Computed values

| crystal | space group | system | experiment | theory | remark | result |
|---|---|---|---|---|---|---|
| NbSi$_8$Ta$_2$Ti | C222, no. 21 | - | - | GGA-PBE | - | longest distance from Ti to its first shell of neighbours 3.249 Å |
| Sc2AlN3 | P-3m1 | - | - | HSE | - | theoretical band gap 1.47 eV |
| Fe3Al | Fm-3m | at 5 GPa | Fe3Al (Fm-3m) at ambient pressure: ordered moment = 1.46 μB (for Fe, Fe II site, average) | GGA-PBEsol | - | density of states within about 0.2 eV of the Fermi level 0.900 states/eV per atom; mean Fermi velocity 2.327 10⁵ m/s; spin polarisation near the Fermi level -24.17 %; largest spin moment on one atom 2.294 μB |
| BeCdSSe | P3m1, no. 156 | - | - | vdW-DF-cx | doubtful | lowest optical phonon at the zone centre (negative if imaginary) 60.33 cm⁻¹ |
| L12 AgPt$_3$ | Pm$\bar{3}$m, no. 221 | - | volume = 14.83 Å³/atom (diffraction) | PBE+rVV10L | - | volume 15.8 Å³/atom |
| ScIn3N4 | Pm-3m | +2.4% uniaxial strain along [111] | - | DFT-LDA | - | volume 12.2 Å³/atom |
| Li$_4$NbO$_4$ | I4/m, no. 87 | biaxial ε$_∥$ = +1.5%, (001) plane | - | PET-OMAD-S (machine-learned potential) | - | volume 10.8 Å³/atom |
| CuK$_3$MnO$_4$ | Cmcm, no. 63 | - | - | PBE+U | - | volume 17.9 Å³/atom |
| MoTe$_8$W$_3$ | P$\bar{6}$m2, no. 187 | - | - | PBE0@PBE | - | theoretical smallest direct gap 1.955 eV |
| HoCrB4 | Pbam | - | - | GGA-PBE | - | volume 9.7 Å³/atom |
| Zr3Si3N8 | Imm2 | - | - | GGA-PBE | without LO-TO splitting | highest zone-center phonon 898 cm-1 |
| CdO$_8$Sc$_4$Zn | F$\bar{4}$3m, no. 216 | - | - | optB88-vdW | - | electron effective mass 0.39 m_e |
| GaInO$_4$Zn | R3m, no. 160 | under an applied pressure of 7.5 GPa | - | PBE+D3(BJ) | - | hole mass (harmonic mean over directions) 1.111 m_e |
| TlI | - | sheet, +6% biaxial strain in its plane | - | rev-vdW-DF2 | without LO-TO splitting | highest zone-center phonon 96 cm-1 |
| Pb2ScSbO6 | Amm2 | - | - | r²SCAN | - | hole mass (harmonic mean over directions) 0.669 m_e |
| AgNO$_2$ | Imm2, no. 44 | +2.4% [100] uniaxial strain, lateral dimensions fixed | - | r²SCAN+D3(BJ) | - | electron effective mass 1.67 m_e |
| AsMoP$_2$TaW | Cm, no. 8 | - | - | DFT-LDA | - | volume 14.9 Å³/atom |
| CuIn$_2$O$_6$Sn | P$\bar{6}$m2, no. 187 | biaxial ε$_∥$ = -1%, (0001) plane | - | r²SCAN | - | volume 12.4 Å³/atom |
| Ga2InN3 | P63mc | - | - | HSE | - | theoretical band gap 1.56 eV |
| Rb2ZrCl6 | Fm-3m | on the lattice of Cs2ZrCl6 | - | GGA-PBE | - | mean distance to the nearest neighbour 2.783 Å; mean distance from the Rb site to its 12 nearest neighbours 3.814 Å |
| NNb | Fm$\bar{3}$m, no. 225 | - | NNb (phase not stated): formation enthalpy = -59 kcal/mol (298 K) | r²SCAN | doubtful: it includes the strain energy of another functional's geometry | formation energy -1.11 eV/atom |
| HfW2Ti5C8 | C2/m | - | - | GGA-PBE | - | formation energy -0.69 eV/atom |
| Al$_4$Co$_2$RhRu | Pmm2, no. 25 | - | - | PET-OMat-S (machine-learned potential) | - | formation energy -0.74 eV/atom |
| CuIn | Pm$\bar{3}$m, no. 221 | - | - | GGA-PBE | - | density of states within about 0.2 eV of the Fermi level 0.396 states/eV per atom; elastic constant C11 65.81 GPa; elastic constant C12 72.54 GPa; elastic constant C44 -3.96 GPa |